First-principles data

r2SCAN predicts that Co$_3$Mn$_5$ (P4/mmm) has a heat of formation of -0.2 eV atom⁻¹.

r²SCAN+rVV10 predicts that the (02-21) surface of W(N3)6 (P-3) (remark: perhaps lowered by a distortion) has a surface energy γ of 0.1 J m-2.

evGW0 predicts that Al$_4$C$_4$Si (P6$_3$mc) has a calculated VBM–CBM gap of 2.3 eV. As measured, Al4C4Si (P63mc) has a band gap of 2.4 eV (hexagonal, single crystal, UV-Vis-NIR transmittance).

r²SCAN+rVV10 gives AlCsF$_6$Mg (Imma) a magnetic moment per atom of 0.0 μB per atom.

r²SCAN+D4 predicts that CuAlP2S6 (R3) has a magnetic moment per atom of 0.0 μB per atom.

r2SCAN gives Al$_3$CuMn$_2$ (Cmmm) (remark: the magnetic order is undecided) a magnetic moment per atom of 0.0 μB per atom.

r2SCAN predicts that the alpha-scandium (0001) surface has a workfunction of 3.6 eV. In the lab, Sc (hcp, P63/mmc) shows a work function of 3.5 eV.

r2SCAN predicts that BaLa$_2$Ru (R$\bar{3}$m) has a heat of formation of -0.2 eV atom⁻¹.

r2SCAN predicts that the MgPdZn (131) surface (Cmcm) has a workfunction of 4.1 eV.

r2SCAN predicts that AgAu$_5$ (C2/m) has a compression modulus of 145 GPa.

r2SCAN predicts that the Ag$_8$CoGe$_3$Hg$_4$O$_{16}$ (110) surface (C2) (remark: may be polar) has a surface energy γ of 0.7 J m-2.

r²SCAN, against HSE06's band edges predicts that a zinc vacancy in CdS$_3$Zn$_2$ (Cc) has a donor transition level below the conduction band minimum of 2.25 eV and a depth ΔE of the deepest defect level from the closer of E$_c$ and E$_v$ of 1.21 eV.

HSE06 predicts that Lu2Te4O11 (C2/c) has a calculated VBM–CBM gap of 4.7 eV.

r2SCAN gives a dilute S solute in C49 TiSi2 (Cmcm) an enthalpy of solution of S substituting for Si of 0.79 eV, an enthalpy of solution of S substituting for Si at the solubility limit of 2.52 eV and a relaxation volume of S on the Si site of 2.8 Å^3.

r²SCAN+rVV10 predicts that tetragonal lanthanum dicarbide has a heat of formation of -0.3 eV atom⁻¹. Measurements on it find a formation enthalpy of -17 kcal/mol (298 K).

r²SCAN+rVV10 gives the (130) surface of Nb$_3$Ge (niobium-germanium) (P4$_2$/n) a workfunction of 4.0 eV.

r2SCAN gives PdSe (palladium(II) selenide) (P4$_2$/m) a crystal density of 7.68 g/cm³, an energy above the lowest-energy combination of other phases of -22 meV per atom, an atomization energy per atom of 3.70 eV atom⁻¹ and a DOS at the Fermi level of 0.05 per eV per atom. As measured, PdSe (P42/m) has a density of 7.8 g/cm³.

r2SCAN gives a selenium interstitial defect in N$_8$Y$_5$Zr$_3$ (R$\bar{3}$m) (remark: with one N atom pushed out of its site, with the framework broken) an interstitial selenium binding energy of -4.27 eV.

r²SCAN+U predicts that Mo$_{11}$O$_{48}$ScW$_{12}$ (Cmmm) has a compression modulus of 232 GPa.

r2SCAN gives Pd$_3$Ti$_2$ (Cmcm) a crystal density of 8.94 g/cm³, an energy above the lowest-energy combination of other phases of -1 meV per atom, an atomization energy per atom of 4.95 eV atom⁻¹ and a DOS at the Fermi level of 0.67 per eV per atom.

r²SCAN+rVV10 predicts that As$_7$In$_{24}$PdSe$_{48}$ (P1) (remark: the magnetic order is undecided) has a magnetic moment per atom of 0.0 μB per atom.

r2SCAN gives In3AlO6 (R-3) a crystal density of 6.56 g/cm³, an energy above the lowest-energy combination of other phases of 25 meV per atom and an atomization energy per atom of 4.97 eV atom⁻¹.

r2SCAN gives the (0001) surface of Ba2Nb15O32 (R-3) a fluorine adsorption energy calculated with the r²SCAN functional of -2.843 eV.

r2SCAN predicts that DyNiY$_2$ (Pnma) has a crystal density of 6.28 g/cm³, an energy above the lowest-energy combination of other phases of 2 meV per atom and a DOS at the Fermi level of 0.94 per eV per atom.